DFT results

rhombohedral Sb4SeS2 (No. 166); rVV10; cell volume per atom: 28.0 Å³ per atom
bct In; HSE06 hybrid DFT; cell volume per atom: 26.6 Å³ per atom; vs experiment: volume 26.02 Å³/atom (diffraction)